First-principles data

Formula & Space group & Case & Functional & Remark & Result & experiment \\
\hline
monoclinic lead sesquioxide & P2$_{1}$/c & - & revTPSS & - & volume 16 Å³ per atom & volume 15.28 Å³/atom (diffraction) \\
wurtz-stannite Cu$_{2}$CdSiS$_{4}$ & - & - & vdW-DF3-opt2 & - & lattice constant a 7.612 Å; lattice constant b 6.442 Å; lattice constant c 6.251 Å & a = 7.6, b = 6.48, c = 6.25 Å (diffraction, on the paper's own axes) \\
cubic perovskite strontium germanate & - & - & revPBE & - & bulk modulus 146 GPa & bulk modulus 194 GPa (powder X-ray diffraction in a diamond anvil cell) \\
cubic MnGa$_{4}$ & Im-3m & - & B3LYP & - & lattice constant a 5.716 Å & a = 5.596 Å (cubic PtHg4 type, 300 K, powder X-ray diffraction) \\
WCl6 & R-3 & - & r²SCAN-L & - & volume 27 Å³ per atom & volume 25.50 Å³/atom (diffraction) \\
cubic HoRh & Pm-3m & - & LAK & 4f moments left out & net magnetic moment 0.0 μB per atom & - \\
Cr2GaC & P63/mmc & - & revPBE+D3 & - & elastic constant C33 361 GPa; elastic constant C44 152 GPa; elastic constant C66 136 GPa & - \\
hexagonal In$_{2}$BP$_{3}$O$_{12}$ & P6$_{3}$/m & single point on the r2SCAN geometry & HSE06 hybrid DFT & - & calculated least direct gap 6.06 eV & - \\